Simulation summary

Crystal; Symmetry; Functional; V/N [Å3/atom]; observed
CaO (calcia); P6₃/mmc; DFT (r2SCAN); 14; CaO (Fm-3m): volume = 13.92 Å³/atom (298 K, diffraction)